PBEsol gives ScBN2 in P3m1 a volume of 10.0 Å3/atom.
PBE predicts that ScGaAl2N4 in Cm (-3% uniaxial strain along [010]) has a hole effective mass (harmonic mean over directions) of 1.155 m_0, a total energy per atom referenced to zero strain of 8.598 meV atom⁻¹ and an applied uniaxial stress (σ > 0 for tension) of -7.834 GPa.
PBE+D3(BJ) predicts that PtNbSe2Te2 in P3m1 has an E_form of -0.32 eV/atom.
PBE predicts that Ti3MoN2 in Imm2 ((001) plane strained biaxially by -3%) has a calculated band-gap energy of 0.00 eV.
WC gives HfZnO3 in R32 a calculated minimum direct energy gap of 3.533 eV.
PBEsol predicts that manganese gallium nitride in Pm-3m ((001) plane strained biaxially by +1.6%) has a mass density of 7.791 g/cm^3, a ⟨d_NN⟩ of 2.026 angstrom, a smallest first-neighbour distance of nitrogen of 1.848 angstrom, a longest N bond length in the first coordination shell of 1.893 angstrom and a (001) out-of-plane strain of -0.792 %.
PBEsol predicts that CsAgCl2 in P-3m1 has an E_form of -1.14 eV/atom.
PBE gives CsRb in P4/mmm ((001) plane strained biaxially by -1.2%) (remark: doubtful) a volume of 101.0 Å3/atom.
r2SCAN predicts that fluorite-type Al2Cu (at a pressure of 5 GPa) has a volume of 15.0 Å3/atom. Experimentally, Al2Cu (I4/mcm) at ambient pressure has a volume of 14.96 Å³/atom (diffraction).
PBEsol predicts that HfZrN2 in P-6m2 ((0001) plane strained biaxially by -3%) has a volume of 11.1 Å3/atom.
PBE+D3(BJ) gives BiVSe4 in P2_1/m (initial space group P21/m) an E_form of -0.27 eV/atom.
HSE06 gives a sheet of AgCrP2Se6 (+3.6% uniaxial strain in its plane, at right angles to a shortest lattice vector, other dimensions held) a conduction band minimum below the vacuum level of 4.40 eV.
r2SCAN predicts that Nb4AlC3 MAX phase has a unit cell dimension a of 3.142 angstrom, a lattice parameter c of 24.26 angstrom, a mass density of 6.962 g/cm^3 and a ⟨d_NN⟩ of 2.282 angstrom. Measurements on it find a = 3.123, c = 24.109 Å (413 MAX phase) and a density of 7.06 g/cm³ (theoretical density from lattice parameters).
MS2 predicts that tellurium in C2/m has a calculated band-gap energy of 0.00 eV. In experiments on Te (P3121), the band gap is 0.33 eV (0 K).
HSE06@PBE gives Al2PAs in P-4m2 (uniaxial strain ∥ [110]: +1%) a calculated minimum direct energy gap of 2.093 eV.
PBEsol predicts that Al3Ta3N8 in Pm (keeping the Al3V3N8 lattice) has a ⟨d_NN⟩ of 1.863 angstrom and an avg. 1NN shell distance (Ta site) of 1.930 angstrom.